DFT results

CHGNet 0.3.0 (machine-learned potential) predicts that BaNi2N2O8 (#148) (remark: without LO-TO splitting) has a highest zone-center phonon frequency of 1219 cm-1.
PBE+D3(BJ) gives As5P3O12 (#1) a calculated band gap of 3.02 eV.
Measurements on ZnO (P63mc) find a Poisson's ratio of 0.345 (isotropic average of measured elastic constants) and a longitudinal speed of sound of 6.33 km/s. Measurements on ZnO (wurtzite, P63mc) find a transverse speed of sound of 2.857 km/s (single crystal, 298 K, Hill average from single-crystal constants, ultrasonic pulse). Measurements on ZnO (zincite, P63mc) find a Debye temperature of 410 K (polycrystal, 298 K, from elastic constants, 99% dense). DFT-PBEsol gives ZnO (P42/mnm) an elastic constant C33 of 231.4 GPa, an elastic constant C44 of 31.14 GPa, a Poisson's ratio (Hill average) of 0.387, a longitudinal speed of sound in a polycrystal of 5.681 km/s, a transverse speed of sound in a polycrystal of 2.439 km/s and an elastic Debye temperature of 354.5 K.
As measured, YMn6Sn4Ge2 (P6/mmm) has a saturation moment per atom of 0.9846 μB (hexagonal, Ge on 2c, single crystal, 1.8 K, DC magnetization). optB86b-vdW predicts that YMn6Sn4Ge2 (#191) has a net magnetic moment of 0.93 μB/atom.
mBJ gives Al5B2P7 (Imm2) a hole mass (harmonic mean over directions) of 0.404 m_e.
DFT-PBEsol predicts that Co3Rh (#187) has a volume of 11.4 Å³/atom.
In the lab, CrTaO4 (alloy, P42/mnm) shows a bulk modulus of 181 GPa. PET-OMat-S (machine-learned potential) gives CrTaO4 (#65) a bulk modulus of 204 GPa.
DFT-PBEsol predicts that CaBGeN (#129) has a formation energy of -0.56 eV/atom.